Crystal; Space group; Functional; Calculated band gap [eV]; measured
InCd2AgS4; Cmmm; r2SCAN+rVV10; 0.2; -
BiRh2IrO6; Cmmm; r2SCAN; 0.0; -
Li4MnSi2O7; Cc; HSE06; 5.0; -
ScSn3Bi5; Pm; r2SCAN+rVV10; 0.0; -
CsInO2; Pbca; HSE06; 3.5; -
Zr3BaO4N2; C2/m; HSE06; 3.7; -
RbKAgO4N; Pca21; r2SCAN; 1.0; -
MoNbC; Fdd2; r2SCAN; 0.0; -
mercury(II) telluride; Pnma; rev-vdW-DF2; 0.0; HgTe (F-43m): band gap = 0.0 eV (300 K)
ZrGdO4; P21/c; r2SCAN; 0.8; -
IrRuFe; P3m1; r2SCAN; 0.0; -
Bi4O7; P-1; HSE06 with spin-orbit coupling; 2.1; band gap = 1.89 eV (optical gap quoted from earlier work)
In2MnV; P4mm; r2SCAN; 0.0; -
GaInBaO4; I-4; r2SCANh; 3.7; -
MgSe; I41md; DD-RSH-CAM with spin-orbit coupling; 3.4; MgSe (zinc blende, F-43m): band gap = 4.05 eV (300 K)
AlB2-type titanium diboride; -; HSE06; 0.0; band gap = 0 eV (a metal, no gap)